Computed values

formula, space group, experiment, functional, theoretical band gap E_g [eV]
silver metaniobate, "Cmcm, No. 63", "AgNbO3 (Pbcm): optical gap 2.8 eV (roughly, at an unstated temperature, by optical absorption, on a polycrystal)", HSE06, 2.42